According to r²SCAN+rVV10, BiMg4Al5Te10 in P1 has a bulk modulus of 32 GPa.
According to r²SCAN+rVV10, K2CuGaAs2 in P4_2/m has a shear modulus of 11 GPa and a Young's modulus of 28 GPa.
According to hybrid DFT (HSE06), GaAs in Pnnm has a calculated least direct gap of 1.35 eV and a calculated band gap with spin-orbit coupling of 1.25 eV. Experimentally, GaAs (cubic, F-43m) has a band gap of 1.42 eV (direct). Experimentally, GaAs (zincblende, F-43m) has a band gap of 1.42 eV (297 K, earlier measurement quoted from literature).
At the HSEsol level, Ba16Al8SnSb7S39Cl in Cm shows a calculated band gap with spin-orbit coupling of 1.96 eV, a density of 4.09 g/cm³ and an energy above competing phases of 15 meV/atom.
At the r²SCAN+rVV10 level, Bi23MoAs8Te24 in Cm shows a net magnetic moment of 0.1 μB/atom.
According to DFT (r2SCAN), the (102) surface of MnAg5Sb2 in Pmm2 has a surface energy of 0.5 J/m2.
According to r²SCAN+U, CoSc2O4 in Fd-3m has a shear modulus of 75 GPa and a Young's modulus of 196 GPa.
According to r²SCAN+rVV10, Ba2Ag2ThTe5 in C2/m has a volume of 34 Å³/atom.
At the DFT (r2SCAN) level, Cu5HgV2O12 in Pnn2 shows a formation energy of -1.2 eV/atom.
At the DFT (r2SCAN) level, HfZr2S6 in P-31m shows an electronic permittivity by r2SCAN of 7.95.
At the an estimate of Ce³⁺'s light (PBEsol ΔSCF and a learned potential's force constants, scaled to measurement) level, LaAlBr6 in P-1 shows an estimated energy of Ce³⁺'s 5d-4f emission of 3.40 eV.
At the DFT (r2SCAN) level, CsCdAl2As3 in Ama2 shows a shear modulus of 22 GPa and a Young's modulus of 58 GPa.
According to DFT (r2SCAN), SrLa3Cr2Ru2O12 in P1 has a largest atomic moment of 2.29 μB.
According to r²SCAN+rVV10, Na6SbP in I4_1/amd has a volume of 23 Å³/atom.
At the r²SCAN+rVV10 level, MoZn4In8Sn3Sb16 in P-4m2 shows a net magnetic moment of 0.0 μB/atom.
At the DFT (r2SCAN) level, the (121) surface of YAg4SnSb2Te8 in C2/m shows a surface energy of 0.3 J/m2.
According to DFT (r2SCAN), the (10-12) facet of LaBiMnO6 in P-31c has an ionization energy of 6.0 eV.
According to DFT (r2SCAN), Pb3CdRu4O14 in C2 has a formation energy of -1.2 eV/atom.
According to DFT (r2SCAN), the (11-21) facet of SrBeGeO4 in P6_3 has a surface energy of 1.4 J/m2.
At the DFT (r2SCAN) level, Ba3Sr2BiCuTi5O18 in P3m1 shows a net magnetic moment of 0.0 μB/atom.
At the DFT (r2SCAN) level, Al2Si2B2O5N2(PO4)(OH) in P1 (gap: HSE06, wavelength: 589, thickness: 500) shows a calculated Kane energy of the transition across the least direct gap of 0.00 eV.
At the DFT (r2SCAN) level, the (100) facet of Sc2SiO5 in C2/c shows a surface energy of 1.1 J/m2.
At the r²SCAN+U level, HgMoO4 in P2/c shows a density of 7.66 g/cm³ and an energy above competing phases of 39 meV/atom.
According to r²SCAN+U, with faces that a learned potential relaxed and DFT didn't, K2NaCrF6 in Fm-3m has a formation energy of a 5 nm particle, from slabs that a learned potential relaxed and DFT didn't of -3.089 eV per atom.